Formula  Symmetry  System  Theory  Remark  Result  expt.
tetragonal Cs1 Li1 Te1  P4/nmm  -  PBEsol  -  formation energy -1.08 eV per atom  -
hexagonal Mn3 Pt1  P63/mmc  -  LDA  -  calculated band gap 0.00 eV  Mn3 Pt1 (cubic L1_2, Pm-3m): band gap 0 eV (metallic, no gap)
orthorhombic Al3 As1 Ga2 P4  Imm2  at p = 2 GPa  HSE06  -  volume 20.5 Å³ per atom  -
NaCl-type SrO  -  -  PET-OMAD-S (machine-learned potential)  without LO-TO splitting  highest zone-center phonon 195 cm⁻¹  highest zone-centre phonon 227 cm⁻¹ (infrared dielectric response)